Calculations on Ba2ZnN2 (I4/mmm) with QSGW with the vertex yield an Eg (QSGW with vertex corrections) of 1.90 eV and a minimum direct band gap from QSGW with vertex corrections of 1.98 eV.
With QSGW with the vertex, we obtain for alpha-rubidium azide an Eg (QSGW with vertex corrections) of 8.17 eV and a minimum direct band gap from QSGW with vertex corrections of 8.17 eV.
Calculations on Mg2SeS (P-4m2) with QSGW with the vertex yield an Eg (QSGW with vertex corrections) of 4.97 eV and a minimum direct band gap from QSGW with vertex corrections of 4.97 eV.
In the lab, AgInS2 (I-42d) shows a band gap of 1.86 eV (300 K, polarized electroreflectance) and a band gap of 1.87 eV (tetragonal chalcopyrite). Calculations on chalcopyrite silver indium sulfide with QSGW with the vertex yield an Eg (QSGW with vertex corrections) of 1.85 eV and a minimum direct band gap from QSGW with vertex corrections of 1.85 eV.
Calculations on C3H8S2 (P21/c) with QSGW with the vertex yield an Eg (QSGW with vertex corrections) of 7.32 eV and a minimum direct band gap from QSGW with vertex corrections of 7.37 eV.
With QSGW with the vertex, we obtain for magnesium cyanamide (MgCN2) (R-3m) an Eg (QSGW with vertex corrections) of 7.08 eV and a minimum direct band gap from QSGW with vertex corrections of 7.63 eV.
Calculations on Ba2HfO4 (I4/mmm) with QSGW with the vertex yield an Eg (QSGW with vertex corrections) of 6.32 eV and a minimum direct band gap from QSGW with vertex corrections of 6.55 eV.
Calculations on K2Ca3I8 (C2/m) with QSGW with the vertex yield an Eg (QSGW with vertex corrections) of 6.65 eV and a minimum direct band gap from QSGW with vertex corrections of 6.69 eV.